ClLi4N(11-20) in R-3m, 3.6 Å film / DFT (LDA) / computed band gap: 0.9 eV
PbSiO3 in Pm-3m / HSE06@PBE / computed band gap: 2.9 eV
GeSi in Pmma / rSCAN / computed band gap: 0.6 eV; vs expt.: Si0.5Ge0.5 (alloy, amorphous): optical gap 1.45 eV (film, hydrogenated a-Si,Ge:H, about 50 at.% Ge, glow discharge, Tauc plot)
CoPtSi2(001) in P21, 14.4 Å film / DFT (PBE) / computed band gap: 0.0 eV
Na4SiGeO6 in Cm / rSCAN / computed band gap: 4.0 eV
OI-hafnium oxide(001), 10.1 Å film / DFT (PBEsol) / computed band gap: 3.3 eV; vs expt.: bulk HfO2 (phase not stated): band gap 5.93 eV
zirconium titanate in Pc / DFT (PBEsol) / computed band gap: 2.9 eV; vs expt.: ZrTiO4 (alloy, Pbcn): band gap 3.65 eV (diffuse reflectance at room temperature)
KInTe2 in I4/mcm, (101) surface, 8.5 Å film / HSE06@PBE / computed band gap: 2.1 eV
magnesium metasilicate in Pnma / HSE06@PBE / computed band gap: 7.5 eV; vs expt.: MgSiO3 (enstatite, Pbca): band gap 8.8 eV (300 K, normal-incidence specular reflectance)
orthorhombic vanadium pentoxide(010) in Pmmn, 17.4 Å film / DFT (LDA) / computed band gap: 0.5 eV; vs expt.: bulk V2O5 (Pmmn): band gap 2.34 eV
Cd3S2Se(11-20) in P3m1, 4.3 Å film / hybrid DFT (HSE06) / computed band gap: 3.0 eV
MgNbO6Ta(100) in P-421m, 9.5 Å film / BLYP / computed band gap: 2.8 eV